Q: What does r2SCAN+D3(BJ) give for trigonal K₄SeSO₆ in P3m1, #156 (-1% (0001) biaxial strain)?
A: The volume is 17.8 Å³/atom.

Task: estimate the HSE06 result for Nb3MoRu2 in Cmmm (-1.5% biaxial strain in the (001) plane).
Answer: volume 15.5 Å³/atom

Q: What does LDA give for Ca2SnO4 in Pbam (at 3 GPa)?
A: The volume is 12.3 Å³/atom.
When Ca2SnO4 (Pbam) at ambient pressure is measured, the volume is 13.02 Å³/atom (diffraction).

Task: estimate the PET-OMat-S (machine-learned potential) result for orthorhombic GaZnHf₂ in Amm2, #38.
Answer: volume 18.5 Å³/atom

Q: What does PET-OMAD-S (machine-learned potential) give for orthorhombic PtSn₃O₈ in Immm, #71?
A: The volume is 11.8 Å³/atom.

Task: estimate the r2SCAN result for monoclinic Bi₂In₃Y₃O₁₄ in C2, #5.
Answer: volume 13.4 Å³/atom

Task: estimate the vdW-DF-cx result for LaGe2TaO8 in I-4m2.
Answer: volume 12.9 Å³/atom

Q: What does PBEsol give for orthorhombic Al₂GaP₃ in Imm2, #44?
A: The volume is 20.4 Å³/atom.

Q: What does PBEsol give for CsH2N in Cm?
A: The volume is 18.1 Å³/atom.

Task: estimate the HISS result for trigonal Ta₃TiC₂ in P3m1, #156.
Answer: volume 13.4 Å³/atom

Q: What does PET-MAD-S 1.6 (machine-learned potential) give for Cs4SeTe in P4/mmm?
A: The volume is 54.7 Å³/atom.

Task: estimate the PET-OMAD-S (machine-learned potential) result for Mg6Ga3Si2Ge in C2 (-1.6% biaxial strain in the (001) plane).
Answer: volume 18.8 Å³/atom

Task: estimate the HSE06 result for tetragonal ordered In₀.₅Al₀.₅P in I4̄2d, #122 (-3% (001) biaxial strain).
Answer: volume 22.2 Å³/atom

Task: estimate the PBEsol result for W2Ru5Ag in Amm2.
Answer: volume 14.1 Å³/atom

Q: What does SCAN0 give for tetragonal InScAg₂S₄ in I4̄, #82?
A: The volume is 24.2 Å³/atom.

Q: What does B1WC give for cubic double perovskite strontium aluminum niobate?
A: The volume is 11.5 Å³/atom.

Task: estimate the HSE12s+SOC result for cubic Cd₂LaCa in Fm3̄m, #225.
Answer: volume 29.8 Å³/atom

Q: What does HSE06 give for Cu2ZrAs2 in P-3m1?
A: The volume is 17.2 Å³/atom.

Q: What does HSE06 give for MgBi2O6 in P-31m?
A: The volume is 12.8 Å³/atom.

Task: estimate the r2SCAN result for Co2CuAl in Fmmm.
Answer: volume 11.8 Å³/atom

Q: What does WC give for monoclinic ordered Cd₀.₇₅Hg₀.₂₅SnS in Cm, #8 (remark: doubtful: the cells may differ in a second way, such as a distortion that only some of them made, so their differences needn't come from the stated change)?
A: The volume is 24.2 Å³/atom.

Task: estimate the r2SCAN+SOC result for Ba2Lu2O5 in P4/mmm (at 12 GPa).
Answer: volume 15.5 Å³/atom

Q: What does r2SCAN give for CsRbNa2Ti2O6 in Amm2?
A: The volume is 15.3 Å³/atom.

Q: What does PET-OMat-S (machine-learned potential) give for A15 Mo3Sn in Pm-3n?
A: The volume is 16.6 Å³/atom.

Q: What does AM05 give for BePbSb2 in I-42d (+1% biaxial strain in the (100) plane)?
A: The volume is 29.3 Å³/atom.

Task: estimate the PBEsol result for rhombohedral ZrSnI₆ in R3̄, #148.
Answer: volume 38.6 Å³/atom

Task: estimate the PET-OMat-S (machine-learned potential) result for orthorhombic ordered Cd₀.₂₅Hg₀.₅Zn₀.₂₅Te in Amm2, #38.
Answer: volume 34.9 Å³/atom

Task: estimate the r2SCAN+D3(BJ) result for RhPI2 in P3m1.
Answer: volume 25.8 Å³/atom

Task: estimate the r2SCAN result for orthorhombic Ga₂Ni₃Y in Cmmm, #65.
Answer: volume 14.6 Å³/atom
Measurements on Ga2Ni3Y (P6/mmm) find a volume of 14.99 Å³/atom (diffraction).

Task: estimate the r2SCAN result for Sb2SiO5 in Cmc21 (remark: doubtful: it relaxed to a cell whose proportions differ from the given one's by over 8%).
Answer: volume 13.6 Å³/atom

Q: What does PBEsol give for BaPtZnAl2 in I4mm?
A: The volume is 21.1 Å³/atom.

Task: estimate the SevenNet-l3i5 (machine-learned potential) result for TiTaC in R3m.
Answer: volume 13.7 Å³/atom